Simulation summary

InSnS$_{3}$(11$\bar{2}$0) surface (R$\bar{3}$)
functional: r2SCAN+rVV10
surface energy: 0.32 J/m2

MgZn3O4 (Cm)
functional: r2SCAN+rVV10
lattice thermal conductivity along a at 300 K by the Boltzmann equation in r2SCAN: 26.51 W/(m K)
lattice thermal conductivity along b at 300 K by the Boltzmann equation in r2SCAN: 31.41 W/(m K)
lattice thermal conductivity along c at 300 K by the Boltzmann equation in r2SCAN: 25.63 W/(m K)
free path beyond which half of the heat is carried at 300 K by the Boltzmann equation in r2SCAN: 98.4 nm
mean lattice thermal conductivity with one isotope of each element at 300 K by the Boltzmann equation in r2SCAN: 30.21 W/(m K)
share of the heat-carrying phonons' scattering that is by four-phonon collisions at 300 K by the Boltzmann equation in r2SCAN: 8.8 %

YSc$_{2}$Te(041) surface (Cmcm)
functional: r2SCAN+rVV10
surface energy: 1.18 J/m2

cubic magnesium silicide
functional: r²SCAN
lattice thermal conductivity in its best direction at 300 K by the Boltzmann equation in r2SCAN: 12.43 W/(m K)
share of the lattice thermal conductivity in r2SCAN at 300 K that is left in grains of 50 nm: 57.9 %

YNi$_{2}$Ge$_{3}$ (I4/mmm)
functional: r²SCAN
formation energy: -0.59 eV/atom

stronalsite (Na$_{2}$SrAl$_{4}$Si$_{4}$O$_{16}$)
functional: HSE06
computed band gap: 6.63 eV

high-temperature Ru$_{2}$Ge$_{3}$
functional: HSE06
complexity factor of the electrons in HSE06: 2.1
electron mass in HSE06, in the lightest direction: 1.93 mₑ
electron mass in HSE06, in the heaviest direction: 14.89 mₑ
least vertical distance from the electrons' band to the next, near its edge, in HSE06: 0.00 eV
assured complexity factor of the electrons in HSE06: 2.1
assured density-of-states mass of the electrons in HSE06: 4.41 mₑ

Ruddlesden–Popper Li$_{2}$SrNb$_{2}$O$_{7}$ (Cmcm)
functional: r²SCAN
bulk modulus: 120 GPa

MgAl$_{2}$O$_{4}$ (magnesium aluminate) (Imma)
functional: r²SCAN
magnetic moment: 0.00 μB/atom

SnO2 (I-42d)
functional: r²SCAN
magnetic moment: 0.00 μB/atom

CaRh$_{2}$Ge$_{2}$ (I4/mmm)
functional: r²SCAN
phonon-limited resistivity at 300 K along the best direction in r2SCAN, with any correction for spin-orbit coupling: 8.97 μΩ cm

zircon-type scandium phosphate(100) surface (I4$_{1}$/amd)
functional: r2SCAN+rVV10
ionization potential: 7.94 eV

FeTe$_{6}$O$_{13}$ (R$\bar{3}$)
functional: r2SCAN+U
lowest optical vibration: 34 cm⁻¹

AgCuZnGeTe$_{4}$ (I$\bar{4}$)
functional: HSE06+D3
formation energy: -0.18 eV/atom

CrCo$_{2}$ (Cmcm)
functional: r²SCAN
bulk modulus: 143 GPa

rutile MgF2 (P42/mnm)
functional: HSE06
computed band gap: 9.47 eV
measured: band gap 12.4 eV (reflectance)